Simulation summary

formula, space group, system, method, remark, result, measured
(11-20) alpha-LiAlO2 surface, #166, film thickness 4.2 Å, DFT-r2SCAN, -, conduction band minimum below the vacuum level 2.43 eV, -
SnGe, P21/m, "neutral Sn interstitial, 24-atom cell", revPBE, -, DOS within ~0.4 eV of EF 0.227 states/eV per atom, -
wurtzite InN, P63mc, -, DFT-r2SCAN, -, bulk modulus 140 GPa, "bulk modulus 144 GPa (wurtzite, X-ray diffraction)"
Zn7S4Se2Te, R3m, "In substituting for Zn (site 5 of 7), 1 in 21", DFT-PBEsol, -, substitutional energy 1.69 eV, -
TiSi, -, "(010) thin film, approximately 13 Å thick, with Ta on the outermost Ti sites", PW91, -, DOS within ~0.2 eV of EF 0.683 states/eV per atom, -
2H-CdI2, #164, "isolated sheet, 4 monolayers", DFT (LDA), -, ionization energy 6.32 eV, -
(0001) epsilon-Fe surface, -, film thickness 3.8 Å, DFT (LDA), doubtful, DOS within ~0.2 eV of EF 1.900 states/eV per atom, -
monoclinic Ta2O5, #12, "P at the O position (site 1 of 3), 5% P-doped", PBE0@PBE, doubtful, theoretical width of the largest electronic gap close to EF 2.196 eV, undoped Ta2O5 (phase not stated): band gap 3.85 eV (crystalline)
Al3InPAs3, Pm, "neutral P interstitial, 32-atom cell, from the pure elements", SevenNet-0 (machine-learned potential), -, defect formation enthalpy ΔHf 1.68 eV, -
rhombohedral perovskite LaAlO3, -, -, r²SCAN0, -, theoretical band-gap energy 6.65 eV, "band gap 5.6 eV (single crystal, optical measurement)"
(010) monoclinic In2GaAlP4 surface, #8, film thickness 4.0 Å, DFT-PBEsol, -, ionization energy 5.60 eV, -
tetragonal Sc2AlN3, #139, -, DFT-PBE, -, lattice parameter a 3.125 Å; length of lattice vector c 13.06 Å; ρ_calc 4.137 g/cm3; avg. NN distance rNN 2.101 Å; smallest interatomic separation 2.080 Å, -